Calculated properties

tetragonal ruthenium nickel silicide Ru4NiSi10 (space group I4/m), lattice fixed to that of Co4NiSi10 by GGA-PBEsol -> average DOS within approximately ±0.4 eV of the Fermi level 0.200 states/eV per atom
trigonal ordered Sn0.25Ge0.375Si0.375 (space group P3m1) by RPBE -> volume per atom 26 A^3/atom
AlNbO4 (space group P-4m2), at 5 GPa by HSE06@PBE -> computed band gap 4.4 eV
Zr9Co7In14 (space group Fm-3m) by GGA-PBE -> net spin moment 0.1 μ_B/atom
tetragonal intermetallic TiTaAl2 (space group I4/mmm) by PET-OMat-S (machine-learned potential) -> heat of formation -0.3 eV per atom
brookite TiO2 by GGA-PBE -> volume per atom 11 A^3/atom; vs experimental value: volume 10.72 Å³/atom (diffraction)
monoclinic magnesium zinc oxide MgZn5O6 (space group Cm) by GGA-PBE -> volume per atom 12 A^3/atom
AuPb2Si2 (space group Aea2) by SevenNet-0 (machine-learned potential) -> bulk modulus 67 GPa
trigonal aluminum indium nitride Al5InN6 (space group P31m) by GGA-PBEsol -> harmonic average of the effective mass of holes over crystal directions 0.674 m_e
rutile SnO2 by GGA-PBE (remark: without LO-TO splitting) -> top zone-centre optical mode 684 cm-1; vs experimental value: highest zone-centre phonon 782 cm⁻¹ (rutile, single crystal, B2g, Raman active)
orthorhombic niobium molybdenum arsenide NbMoAs2 (space group Pmm2), (010)-plane biaxial strain: +1% by GGA-PBEsol -> volume per atom 17 A^3/atom
monoclinic ordered Si0.5Ge0.125Sn0.375 (space group Cm), (001)-plane biaxial strain: -1.2% by GGA-PBE -> maximum distance from Ge to its first-shell neighbors 2.627 angstrom, strain component in the direction normal to (001) 0.958 %